How well do first-principles methods describe sulfoapatite Ba10(PO4)6S?

Volume
- calculated, r²SCAN: 17.08 Å³/atom
- measured: 17.00 Å³/atom (diffraction)